DFT results

Formula	Symmetry	Case	Functional	Remark	Volume per atom [Å³/atom]	experimental value
hexagonal Pt5Cu	P-62m	-	SCAN+rVV10	-	14	-
orthorhombic ordered LaGe0.5Si0.5	Pmc21	-	r²SCAN	-	26	-
NiCuN	P4/nmm	at 12 GPa	HSE06	doubtful: it relaxed to a cell whose proportions differ from the given one's by over 8%	9	-
tetragonal BaMg2AuZn	I4mm	-	PBEsol	-	25	-
trigonal GaB2P3	P3m1	-	r²SCAN	-	14	-
trigonal Zr4Si2CN	P-3m1	-	r²SCAN	-	16	-
Sc2S	P-3m1	+3.6% uniaxial strain along [1-100]	PET-MAD-S 1.6 (machine-learned potential)	-	21	-
CaPdCu	Imma	-	PET-OMat-S (machine-learned potential)	-	18	-
NaMgAs	P-6m2	-	r²SCAN	-	26	NaMgAs (P4/nmm): volume = 23.18 Å³/atom (diffraction)
rhombohedral V2IrC	R-3m	-	r²SCAN	-	11	-
rocksalt SrSe	Fm-3m	-	PET-MAD-S 1.6 (machine-learned potential)	-	31	volume = 30.23 Å³/atom (diffraction)
tetragonal MgPtPd2	P4/mmm	+2% biaxial strain in the (001) plane	vdW-DF-cx	-	15	-
rhombohedral InGa5B2Sb8	R3m	-2% uniaxial strain along [11-20]	MACE-MPA-0+D3(BJ) (machine-learned potential)	-	26	-
Ag2ZnGeS4	I-42m	-	r²SCAN+SOC	-	21	-
orthorhombic CdSnAsSb	I212121	-	PET-OMAD-S (machine-learned potential)	-	31	-
MgHgTe2	P3m1	at 2 GPa	PBEsol	-	32	-
tetragonal LaCoAl5	P4/mmm	at 4.5 GPa	r²SCAN+rVV10	-	17	-
orthorhombic Ru2PtAl3	Cmmm	-	SCAN	-	13	-
orthorhombic ordered Mg0.5Zn0.5	Cmmm	-	PBEsol	-	17	-
tetragonal In3PAs2	I-4m2	-	PBEsol	-	27	-
rhombohedral In3Al4P4Sb3	R3m	-	LDA	-	25	-
In6P2AsSb3	P3m1	-	AM05	-	31	-
tetragonal Hf5AlN4	I4/m	at 6 GPa	PBEsol	-	13	-
orthorhombic Ti2CoPtNi2Zn2	C222	-	PBEsol	-	13	-